Computed values

According to PBEsol, CeRh3 (Pm-3m) has a cell parameter a of 3.998 angstrom. As measured, it has a = 4.037 Å (Cu3Au type).
According to LAK, InF3 (R-3c, #167) has a volume of 14 Å^3/atom. In the lab, InF3 (R-3c) shows a volume of 15.19 Å³/atom (diffraction).
According to r²SCAN+D4, BaPd(IO3)4 (P1) has a volume of 16 Å^3/atom. In the lab, BaPd(IO3)4 (P1) shows a volume of 16.60 Å³/atom (293 K, diffraction).
According to vdW-DF-cx, Ba6Al4(B6O13)(B6O14)(BO3)2 (P-1) has a formation energy of -2.8 eV/atom.
At the r²SCAN-L level, Th7Rh3 (P63mc, #186) shows a cell parameter a of 10.060 angstrom and a unit cell dimension c of 6.323 angstrom. Experimentally, it has a = 10.028, c = 6.293 Å (diffraction).
According to r²SCANh, monoclinic Cu2GeS3 (Cc) has a K0 of 82 GPa.
At the B3LYP level, Pr3Ga3Ge2O10S3 (P-62c, #190) shows a cell parameter a of 10.239 angstrom and a unit cell dimension c of 7.488 angstrom.
According to optB86b-vdW, malayaite (CaSnSiO5) has a calculated minimum direct energy gap of 3.47 eV.